{"formula": "Pb₂Nb₂O₇", "sg": "C2/m, No. 12", "xc": "r²SCAN", "effective mass of electrons [mₑ]": 0.67}
{"formula": "pyrite-type SiO2", "sg": "Pa-3", "case": "at 1.5 GPa", "observed": "SiO2 (P3121) at ambient pressure: volume 12.56 Å³/atom (diffraction)", "xc": "PBE0", "average volume per atom [Å3/atom]": 7}
{"formula": "Cs₂ZnCl₂Br₂", "sg": "I4/mmm, No. 139", "xc": "WC", "remark": "without LO-TO splitting", "highest phonon wavenumber at q = 0 (without LO–TO splitting) [cm-1]": 186}
{"formula": "CsCuSe", "sg": "P21/m", "xc": "LDA", "average volume per atom [Å3/atom]": 34}
{"formula": "W2TaSi6", "sg": "Fmmm", "xc": "GGA-PBEsol", "remark": "without LO-TO splitting", "highest phonon wavenumber at q = 0 (without LO–TO splitting) [cm-1]": 420}
{"formula": "GaInS₂", "sg": "R3̄m, No. 166", "xc": "MACE-MPA-0 (machine-learned potential)", "formation energy per atom [eV atom⁻¹]": -0.4}
{"formula": "Na₂Pb₂S₃", "sg": "C2/m, No. 12", "case": "+1.5% uniaxial strain along [001], other dimensions held", "xc": "PET-OMAD-S (machine-learned potential)", "E(ε) − E(0) [meV per atom]": 0.688, "axial stress under uniaxial loading (tensile positive) [GPa]": 0.518}
{"formula": "Al₅PAs₄", "sg": "I4̄m2, No. 119", "xc": "GGA-PBEsol", "stiffness matrix element C13 [GPa]": 56.63, "stiffness matrix element C33 [GPa]": 111.0, "stiffness matrix element C44 [GPa]": 52.79, "isotropic Poisson ratio (VRH)": 0.270, "empirical-model Hv [GPa]": 6.155, "aggregate compressional wave velocity VP [km s⁻¹]": 6.115}
{"formula": "ZnLaPtAu", "sg": "R3m, No. 160", "xc": "HSE", "theoretical band gap [eV]": 0.0}
{"formula": "Li₂ZnI₄", "sg": "Cmmm, No. 65", "xc": "GGA-PBEsol", "effective mass of electrons [mₑ]": 0.41}
{"formula": "Mo3Cr5", "sg": "P4/mmm", "xc": "HSE", "theoretical band gap [eV]": 0.0}
{"formula": "B₂Se₂ClF", "sg": "Amm2, No. 38", "xc": "rVV10", "average volume per atom [Å3/atom]": 23}